Computed values

Cu2HgSiSe2S2 [C2] by DFT-HSE06 -> theoretical E_gap 1.20 eV
TeSe [P3121] by r2SCANh -> theoretical E_gap 1.45 eV [measured: Se0.5Te0.5 (alloy, P3121): optical gap = 0.75 eV (approximate, nominal composition, optical absorption)]
La2O2Te [P-3m1] by DFT-HSE06 -> theoretical E_gap 2.02 eV
Ge2 O7 Sc2 [Fd-3m] by DFT-HSE06 -> theoretical E_gap 5.60 eV
Al1 Ru2 Si1 [Fm-3m] by DFT-r2SCAN -> theoretical E_gap 0.00 eV
CeHf7O16 [P1] by TASK -> theoretical E_gap 2.33 eV
F2 La1 [P63/mmc] by HSE06+D3 -> theoretical E_gap 1.73 eV
Nb3 Se2 Te6 W1 [Imm2] by vdW-DF3-opt2 -> theoretical E_gap 0.00 eV
ordered Mg0.75Hg0.25Po [Pmn21] by DFT-HSE06 -> theoretical E_gap 1.06 eV
TlBi3Te2I6 [Pc] by HSE06 with spin-orbit coupling -> theoretical E_gap 0.65 eV
GeTe [Cmc21] by DFT-HSE06 -> theoretical E_gap 0.92 eV [measured: GeTe (R3m): optical gap = 0.8 eV (crystalline, approximate absorption edge, probably Burstein-shifted above the true gap)]
Cr4 Ge1 O18 Ti5 [P1] by HSEsol -> theoretical E_gap 3.11 eV
I14 Ni1 Pt6 [Cmce] by DFT-r2SCAN -> theoretical E_gap 0.15 eV
La5 Mo2 O12 [C2] by r2SCAN+U -> theoretical E_gap 1.41 eV
Ag1 In5 Se8 [P-42m] by r2SCAN+rVV10 -> theoretical E_gap 0.62 eV [measured: band gap = 1.1 eV (polycrystal, UV-vis absorption edge)]
antiperovskite Ca3BiN by DFT-HSE06 -> theoretical E_gap 1.05 eV
Al1 F5 Mg1 [Immm] by DFT-r2SCAN -> theoretical E_gap 7.92 eV
Mg4 N12 Te1 V6 [I-43m] by DFT-r2SCAN -> theoretical E_gap 1.59 eV
As5 Be1 Cu1 Si3 [P1] by DD-r2SCANH with spin-orbit coupling -> theoretical E_gap 1.20 eV
Rb3KGa4O8 [P212121] by DFT-HSE06 -> theoretical E_gap 4.95 eV
F1 O2 V1 [Cc] by DD-r2SCANH -> theoretical E_gap 4.21 eV
Ge1 O6 Te2 [P21/c] by DFT-HSE06 -> theoretical E_gap 5.27 eV
Bi1 Hf2 Ir1 Pt2 Sb1 Sc1 Sn1 [Imm2] by DFT-HSE06 -> theoretical E_gap 0.97 eV
Ca1 K1 O4 V1 [P21/c] by DFT-HSE06 -> theoretical E_gap 5.73 eV